* Na2ZnGe2Se6 (space group I4/mcm): HSE06+D3 computed least direct gap 2.33 eV
* cyanospinel potassium cadmium cyanide: r2SCANh elastic constant C33 22.1 GPa, elastic constant C44 2.5 GPa, elastic constant C66 2.5 GPa
* NaBO2 (space group R-3c): rVV10 formation energy -2.40 eV/atom; vs experimental value: formation enthalpy = -975.7 kJ/mol (298 K)
* lacunar spinel GaMo4S8 (space group F-43m): revPBE volume 18.6 Å³/atom; vs experimental value: volume = 17.77 Å³/atom (diffraction)
* scheelite-type BaWO4 (space group I41/a), on the r2SCAN structure: HSE06 computed least direct gap 6.38 eV
* Pd2TiIn (space group Fm-3m): r2SCANh lattice constant a 6.392 Å; vs experimental value: a = 6.365 Å
* tetragonal CsPb2Br5 (space group I4/mcm): revPBE+D3 lattice constant a 8.495 Å, lattice constant c 15.214 Å; vs experimental value: a = 8.476, c = 15.197 Å (powder XRD)
* LiAlO2 (space group P41212): HSE06 lattice constant a 5.169 Å, lattice constant c 6.233 Å; vs experimental value: a = 5.169, c = 6.268 Å
* YAB (yttrium aluminum borate) (space group R32): PBE+D3, Reuss's bound, as under hydrostatic pressure bulk modulus 185 GPa
* B2 YAu (space group Pm-3m): HSE06 volume 23.2 Å³/atom; vs experimental value: volume = 22.54 Å³/atom (diffraction)
* monoclinic thallium gallium selenide, using the r2SCAN-rVV10 relaxed structure: CAM-B3LYP computed band gap 4.26 eV; vs experimental value: band gap = 1.93 eV
* monoclinic thorium dicarbide: MACE-MPA-0 (a learned potential that was trained on PBE), at its own relaxed structure and not DFT's formation energy -0.23 eV/atom; vs experimental value: formation enthalpy = -0.404 eV/atom (α, monoclinic)